Computed values

## VAg₃Cu₂ (space group P4/mmm)
HISS+SOC results
remark: not the ground state; doubtful
theoretical band gap: 0.0 eV

## Sc2PBi (space group P63/mmc), at 1.5 GPa
GGA-PBEsol results
volume: 21 Å³/atom

## ordered CsCd₀.₅Mg₀.₅IBr₂ (space group I4/mmm)
r2SCAN+SOC results
theoretical band gap: 1.5 eV

## BaMg₂Ag₂ (space group I4/mmm)
PET-MAD-S 1.6 (machine-learned potential) results
lowest optical phonon at the zone centre (negative if imaginary): 84.56 cm⁻¹

## CuAgGa2Br8 (space group C2), at 1.5 GPa
GGA-PBEsol results
lowest optical phonon at the zone centre (negative if imaginary): 30.99 cm⁻¹
mean electronic relative permittivity: 4.309
long-wavelength refractive index (mean over directions): 2.076

## C49 zirconium disilicide, 3 GPa
PET-OMat-S (machine-learned potential) results
remark: without LO-TO splitting
highest zone-center phonon: 435 cm-1

## MnPd2PtO6 (space group Cmmm), +1.5% biaxial strain in the (001) plane
MACE-MPA-0 (machine-learned potential) results
volume: 12 Å³/atom

## NaMgAsO4 (space group I-4), at 20 GPa
GGA-PBEsol results
volume: 11 Å³/atom

## Rb2K2SeS (space group Pmn21), +1% biaxial strain in the (010) plane
GGA-PBEsol results
remark: without LO-TO splitting
highest zone-center phonon: 180 cm-1

## BaPbO₃ (barium lead oxide) (space group R3̄)
r2SCAN+rVV10 results
theoretical band gap: 1.9 eV

## fergusonite lanthanum orthoniobate
HSE results
theoretical band gap: 5.4 eV
experiment: band gap 4.35 eV (monoclinic fergusonite, powder, UV-vis diffuse reflectance)

## Mg5SSe3Te (space group R3m)
r2SCAN+rVV10 results
theoretical band gap: 2.0 eV

## TaAgZnIn (space group P4mm), at the lattice parameters of ZrAgZnIn
r²SCAN results
remark: without LO-TO splitting
highest zone-center phonon: 174 cm-1

## Ti₃Co₂Cu (space group P4/mmm), -1.5% (001) biaxial strain
DFT-LDA results
magnetic moment: 0.0 μB/atom

## MgPd₅As (space group P4/mmm)
MACE-MPA-0 (machine-learned potential) results
volume: 16 Å³/atom

## ordered Y₂Sc₀.₅Al₀.₅N₃ (space group C2/m)
PET-OMat-S+D3(BJ) (machine-learned potential) results
volume: 13 Å³/atom

## Ag₂ZnPbSe₄ (space group I4̄)
r²SCAN results
remark: without LO-TO splitting
highest zone-center phonon: 199 cm-1

## ordered In₀.₇₅Al₀.₂₅P (space group P3m1)
PET-OMAD-S (machine-learned potential) results
volume: 24 Å³/atom

## Heusler LiRhGa₂
AM05 results
volume: 13 Å³/atom
experiment: volume 13.55 Å³/atom (diffraction)

## BaCo2C2 (space group I4/mmm)
AM05 results
volume: 13 Å³/atom

## Sr₄ZnTl (space group P4/mmm)
MACE-MPA-0 (machine-learned potential) results
remark: without LO-TO splitting
highest zone-center phonon: 101 cm-1

## CsNa₂As (space group Fm3̄m)
PBEsol+D3 results
formation energy: -0.4 eV/atom

## KSrBiBr6 (space group P312)
PET-OMAD-S (machine-learned potential) results
remark: without LO-TO splitting
highest zone-center phonon: 156 cm-1

## Ba₂N₂F (space group C2/c)
r²SCAN results
volume: 20 Å³/atom